Calculated properties

| Formula | Symmetry | System | Theory | Result | experimental value |
|---|---|---|---|---|---|
| tetragonal Fe$_2$NScV | P4/mmm | - | HSE06 | calculated band gap 0.00 eV | - |
| orthorhombic Mo$_5$Ta | Cmmm | under 15 GPa pressure | EAM (force field) | lowest q = 0 optical phonon frequency ν$_{opt}$ (minus sign if imaginary) 144.7 cm-1 | - |
| monoclinic tungsten dioxide | C2/c | - | rVV10 | volume per atom 11.5 Å³ per atom | WO2 (P21/c): volume = 11.09 Å³/atom (diffraction) |
| hexagonal Ag$_3$Au$_2$Mg$_3$ | P$\bar{6}$2m | - | OFR2 | electronic density of states near the Fermi level (within about 0.2 eV) 0.299 states/eV per atom | - |